Simulation summary

Crystal; Space group; measured; Functional; G (polycrystalline average) [GPa]; E_iso [GPa]; ν_iso; Elastic stiffness coefficient c11 [GPa]; Elastic stiffness coefficient c12 [GPa]; Elastic stiffness coefficient c13 [GPa]
AlSb; F-43m; shear modulus = 31.1 GPa (zincblende, isotropic polycrystal average), Young's modulus = 79.4 GPa (zincblende, isotropic polycrystal average), Poisson's ratio = 0.33 (zincblende), C11 = 89.39 GPa (sphalerite, 300 K, ultrasonic wave propagation), C12 = 43.4 GPa; optB88-vdW; 29.5; 73.9; 0.252; 77.0; 36.1; 36.1
ceria (CeO2); -; shear modulus = 82.7 GPa (cubic fluorite, ceramic, ultrasonic shear sound speed and XRD density), Young's modulus = 249 GPa (fluorite, polycrystal, 298 K), Poisson's ratio = 0.3 (fluorite), C11 = 403 GPa (Brillouin scattering), C12 = 105 GPa (Brillouin scattering); DFT-PBE; 70.2; 186; 0.322; 332; 94.7; 94.7
NdScO3; Pnma; -; PBE0; 89.9; 230; 0.280; 294; 117; 128
antifluorite Na2S; -; C11 = 81.4 GPa (antifluorite), C12 = 33.4 GPa (antifluorite); vdW-DF3-opt2; 18.8; 46.8; 0.242; 56.2; 17.2; 17.2